Calculated properties

- AgAlSeS in I212121: HSE calculated Eg (direct) 2.78 eV, calculated Eg (with SOC) 2.69 eV
- SeO2 in P21/c: vdW-DF-cx calculated Eg (direct) 2.88 eV
- RbScHf2Te6 in P-31m: r2SCAN+rVV10 calculated Eg (direct) 1.08 eV
- CsSn2CN3H6Br6 in R3: r2SCAN+rVV10 calculated Eg (direct) 2.46 eV
- Al2CS in Pmc21: HSE calculated Eg (direct) 3.47 eV
- ZnBe6O7 in R3: HSE calculated Eg (direct) 7.37 eV, ρ_calc 3.70 g/cm³, decomposition energy ΔEd (compound minus competing phases) 58 meV per atom
- W2O5 in C2/c: r2SCAN+U calculated Eg (direct) 0.74 eV
- Mg3Sc6Hf2Te16 in P-3m1: HSE calculated Eg (direct) 1.22 eV, calculated Eg (with SOC) 0.82 eV
- Ag4InNbS6 in P3: r²SCAN calculated Eg (direct) 0.61 eV, calculated Eg (with SOC) 0.57 eV
- cobalt blue (CoAl2O4): HSE calculated Eg (direct) 5.20 eV, ρ_calc 4.43 g/cm³, decomposition energy ΔEd (compound minus competing phases) -60 meV per atom [measured: density = 4370 kg/m³ (291 K); CoAl2O4 (Fd-3m): band gap = 3.9 eV (powder, nanostructure, diffuse reflectance)]
- Sm6WO12 in R-3: HSE (remark: 4f levels left out) calculated Eg (direct) 4.61 eV
- (AsH3)(As4S4) in P1: HSE calculated Eg (direct) 2.94 eV
- Rb4Bi2Si2O7(CO3)2 in C2: HSE calculated Eg (direct) 5.38 eV
- CsCaSb in P4/nmm: HSE06+D3 calculated Eg (direct) 2.59 eV, calculated Eg (with SOC) 2.29 eV, ρ_calc 4.04 g/cm³, decomposition energy ΔEd (compound minus competing phases) -69 meV per atom
- SrLu2S4 in Pnma: HSE calculated Eg (direct) 2.66 eV, calculated Eg (with SOC) 2.64 eV
- WReON3H2 in Pm: HSE calculated Eg (direct) 2.89 eV
- Mg(BF4)2 in C2/m: HSE calculated Eg (direct) 11.02 eV
- ZnAl2O4 spinel in Fd-3m: HSE calculated Eg (direct) 5.99 eV, ρ_calc 4.62 g/cm³, decomposition energy ΔEd (compound minus competing phases) -70 meV per atom [measured: density = 4.62 g/cm³ (gahnite, 298 K)]
- Li2LaGdNb20O32 in P1: HSE calculated Eg (direct) 1.16 eV
- ordered GaTe0.5Se0.5 in Pmma: HSE06+D3 calculated Eg (direct) 0.93 eV, calculated Eg (with SOC) 0.85 eV, ρ_calc 5.46 g/cm³, decomposition energy ΔEd (compound minus competing phases) 19 meV per atom [measured: GaTe0.5Se0.5 (alloy, monoclinic, C2/m): band gap = 1.8 eV (nanostructure, photoluminescence)]
- LaY(BO3)2 in R-3: HSE calculated Eg (direct) 6.84 eV
- ReN2H in Pmn21: HSE calculated Eg (direct) 2.36 eV
- Sr2ZnO2Cl2 in I4/mmm: HSE calculated Eg (direct) 5.07 eV, calculated Eg (with SOC) 3.36 eV [measured: band gap = 3.66 eV (powder, 295 K, diffuse reflectance)]
- ordered Bi2Se2.5S0.5 in C2/m: HSEsol calculated Eg (direct) 0.69 eV, ρ_calc 7.10 g/cm³, decomposition energy ΔEd (compound minus competing phases) 80 meV per atom